alpha-quartz SiO2 [P3221], As on Si's site next to interstitial H, in its lowest form at each charge by r2SCAN (remark: the pair may not be bound; not checked against measurements) => minimum eigenvalue of the elastic dipole tensor P(q = -2), electron chemical potential at the VBM (positive for a defect that expands the host) -5.8 eV, elastic dipole P<sub>mid</sub> (intermediate eigenvalue, positive for outward expansion of the crystal), charge -2, E<sub>F</sub> = VBM 9.6 eV, elastic dipole tensor, max. principal value (q = -2, E<sub>F</sub> at VBM, > 0 for expansion) 17.3 eV
polar orthorhombic (Pca21) HfO2 with Ca on 3.12% of the cation sites and compensating vacancies on 1.56% of the O sites, clamped to the polar phase's (111) plane at +1% biaxial strain, in its own lowest orientation, one quasi-random Hf31CaO63 cell by r2SCAN (remark: not checked against measurements) => shortest pseudocubic lattice parameter 5.056 Å, middle pseudocubic lattice parameter 5.094 Å, largest of the three pseudocubic cell lengths 5.274 Å
wurtzite Al<sub>0.83</sub>Sc<sub>0.17</sub>N doped with 2.08% Y on the cation sites, stress-free, one quasi-random Al39Sc8YN48 cell, uniform polarization reversal through the layered hexagonal structure by LDA (remark: the same calculation in r2SCAN+rVV10 missed its lab check; real films switch at far lower fields) => intrinsic E<sub>c</sub> from the steepest slope of the path (forward) 16.8 MV/cm, intrinsic switching field from the maximum slope of the energy path, backward 17.1 MV/cm
free-electron attachment to gas-phase Ir(OH) producing the atomic iridium anion and neutral OH by r2SCAN-D4//ωB97X-D3(BJ) (remark: not checked against measurements) => thermodynamic threshold (T = 0 K) 1.91 eV
gas-phase dissociative ionization e⁻ + InMe3(PMe3) → InMe2(PMe3)⁺ + CH3 + 2 e⁻ by B2GP-PLYP-D3(BJ)//ωB97X-D3(BJ) (remark: not checked against measurements) => thermodynamic threshold (T = 0 K) 7.48 eV
a-InGaZnO (In:Ga:Zn = 1:4:1), O atom (bonded to 1 In, 1 Ga and 1 Zn; 2.66 Å from the defect) at an O vacancy (charge +2; the missing O was bonded to 3 Ga; nearest metals Ga at 2.0 Å, Ga at 2.1 Å, Ga at 2.2 Å, Ga at 2.9 Å and Ga at 3.5 Å) by LAK on r2SCAN geometries (remark: such values missed their lab check; a learned potential made the glass; includes a lasting rearrangement of the glass) => C_Q(¹⁷O) -5.10 MHz
InMe3 adsorbed on bare θ-TaN(0001), ending in Ta, coverage 1.12 per nm², reacted: split into InCH3 (on Ta), CH2 (on Ta), H (on Ta) and CH3 (on Ta), 2 In-C and 1 C-H bonds opened by vdW-DF2 (remark: the same calculation in r2SCAN+rVV10 missed its lab check; the surface is metastable, as it has a lower form; other products may be lower) => reactive chemisorption energy, gas-phase reference (negative = exothermic) -5.34 eV
c-BAs, S replacing As (S<sub>As</sub>), with the pure elements as reservoirs by HSE06 (remark: not checked against measurements) => E<sub>form</sub> (E<sub>F</sub> at midgap) 1.14 eV, most stable charge state with the Fermi level at midgap 1 e, formation energy (charge +1, Fermi level at VBM) 0.22 eV, formation energy (charge 0, Fermi level at VBM) 1.94 eV
gas-phase dissociation IrCp(C2H4)(CO) → Ir(C2H4)(CO) + Cp by r2SCAN-D4//ωB97X-D3(BJ) (remark: not checked against measurements) => D_0 4.06 eV
H/Si(100)-(2×1) at one H per dimer atom, reaction BuPO3H2 → O2P(OH)Bu* + H* (by O-H scission, opening one of the surface's Si-Si bonds; BuPO3H2 = butylphosphonic acid), 1.18 nm² cell by rev-vdW-DF2//r2SCAN+rVV10 (remark: not checked against measurements) => reaction energy from the separated reactants to the adsorbed products -1.05 eV
pre-reaction complex of the gas-phase addition MoO<sub>2</sub>F<sub>2</sub> + HCHO → Mo(HCOO)(OH)F<sub>2</sub>, singlet by PW6B95-D3(BJ)//ωB97X-D3(BJ) (remark: not checked against measurements) => H − H(separated reactants) at 298 K -40.1 kJ mol⁻¹
a-InGaZnO (In:Ga:Zn = 1:1:2), O atom (neighbours Ga at 1.89 Å (which has 4 O), Zn at 1.97 Å (5 O), Zn at 2.06 Å (4 O), In at 2.63 Å (6 O); 2.02 Å from the defect) at an O vacancy (charge +2; the missing O was bonded to 2 In and 2 Zn; nearest metals Zn at 2.0 Å, In at 2.4 Å, In at 2.4 Å, Zn at 3.0 Å and Ga at 3.4 Å) by r2SCAN ΔSCF (remark: not checked against measurements; a learned potential made the glass; includes a lasting rearrangement of the glass; without the cell's charged background, about 0.2 eV higher per unit of positive charge) => O 1s binding energy relative to the average for oxygen in the defect-free film 0.17 eV
Hf in place of one Mo atom 3.1 Å below the Si-terminated tetragonal MoSi2(112) surface by rev-vdW-DF2 (remark: this method missed its lab check on pure metals) => energy to replace one molybdenum atom with hafnium using the elemental solids as reservoirs 0.70 eV, E<sub>seg</sub> (vs. equivalent site 5.0 Å deep, negative when this site is preferred) -0.37 eV
alpha-quartz GeO<sub>2</sub> [P3<sub>1</sub>21], N replacing O (N<sub>O</sub>), charge +1, spin 1, about C1 symmetry, nucleus: Ge with 3 O at 1.71 to 1.72 Å and 1 N at 1.95 Å, 1.95 Å from the atom with the most spin by PBEsol on HSE06 geometries (remark: a lower, rearranged state exists) => C<sub>Q</sub>(⁷³Ge) -51.9 MHz, net spin within the atom's Voronoi cell -0.005 electrons
Ir2 La1 [Fd-3m], r2SCAN structure by PBEsol + Boltzmann transport with a constant mean free path (remark: the same calculation in r2SCAN missed its lab check) => 1/(e·abs(mean R<sub>H</sub>)) at 295 K 2.16 ×10²² cm⁻³, Hall-effect mobility at 295 K per nm of carrier mean free path 0.942 cm² V⁻¹ s⁻¹
a-Ga-Zn-O (cation ratio Ga:Zn = 1:1), O atom (bonded to 2 Ga and 1 Zn; 3.43 Å from the defect) at interstitial H (charge -1; as a hydroxyl; nearest metals Ga at 2.2 Å, Ga at 2.4 Å, Zn at 2.4 Å, Zn at 2.6 Å and Zn at 2.7 Å) by r2SCAN (remark: not checked against measurements; a learned potential made the glass; metals trap two of the electrons, and in HSE06 such forms are almost never as stable as charge +1; includes a lasting rearrangement of the glass; without the cell's charged background, about 0.2 eV higher per unit of positive charge; with the core hole its sign may differ) => O 1s BE shift (initial state only) vs. mean O BE of the defect-free film 0.25 eV, initial-state O 1s core-level binding energy shift relative to the same atom in the defect-free structure -0.14 eV
beta-Si<sub>3</sub>N<sub>4</sub>, Pd replacing Si (Pd<sub>Si</sub>), net spin 2 μB at charge 0 and 3 μB at charge -1 by HSE06 + one-dimensional multiphonon theory (remark: the spin is unsure; a lower electronic state was found; other routes probably dominate; such values missed their lab check badly, and real capture can be far faster) => direct nonradiative multiphonon hole capture cross section at T = 300 K, initial charge state -1 8.1e-17 cm², direct nonradiative multiphonon hole capture cross section at T = 150 K, initial charge state -1 1.1e-16 cm², direct nonradiative multiphonon hole capture cross section at T = 450 K, initial charge state -1 8.4e-17 cm², direct multiphonon hole capture coefficient at 300 K for the defect in charge state -1 9.4e-10 cm³/s, E<sub>a</sub>(σ<sub>p</sub>) near 300 K, q = -1 before capture 0.00 eV
HfSi2 [Cmcm], randomly placed Si vacancies, 5.9 per 100 lattice sites, or 9% of the Si sites by PBEsol => root-mean-square displacement of atoms from their ideal lattice positions 0.08 Å, largest principal strain against the perfect crystal at equal volume (in any cell, uncertain by up to 2 points) 0.5 %
free pair of neutral sodium and bromine atoms, lowest electronic state found, spin-unrestricted by scalar-relativistic r2SCAN => spin-squared expectation value ⟨S²⟩ at 0.2 Å 6.00, spin-squared expectation value ⟨S²⟩ at 0.25 Å 2.00, spin-squared expectation value ⟨S²⟩ at 0.3 Å 2.00, spin-squared expectation value ⟨S²⟩ at 0.35 Å 0.00, spin-squared expectation value ⟨S²⟩ at 0.4 Å 0.00, spin-squared expectation value ⟨S²⟩ at 0.45 Å 0.00
free-standing Hf<sub>0.5</sub>Zr<sub>0.5</sub>O<sub>2</sub> slab (parent phase: monoclinic P21/c, orientation: (111), cation layers: 5), Hf and Zr in alternate planes, with 4 H2O taken up on each face per 49 Å² cell by r2SCAN on r2SCAN+rVV10 geometries (remark: not checked against measurements) => formation energy relative to monoclinic P21/c bulk and gas-phase H<sub>2</sub>O at 0 K -58.9 meV per cation
Al/Ni-terminated NiAl(110) with adsorbed HN(CH<sub>3</sub>)<sub>2</sub> by rev-vdW-DF2 => smallest bond length between N of the adsorbate and Al of the surface 2.13 Å, C–N bond length in the adsorbate 1.48 Å
Co1 Si2 [Fm-3m], fluorite-type structure by r2SCAN => a-axis lattice constant 5.313 Å; vs lab value: a = 5.365 Å
gaseous RhF2Cl, name: chlorodifluororhodium by PBE0-D3(BJ)//ωB97X-D3(BJ) (remark: not checked against measurements; a ground state's spin is unsure) => EA_ad 3.51 eV, vertical detachment energy of the anion 3.84 eV
dissociative (e,2e) reaction of gas-phase ReH<sub>3</sub> leading to neutral ReH<sub>2</sub> and the H⁺ ion by ωB97M-V//ωB97X-D3(BJ) (remark: not checked against measurements; a ground state's spin is unsure) => thermodynamic threshold (T = 0 K) 16.11 eV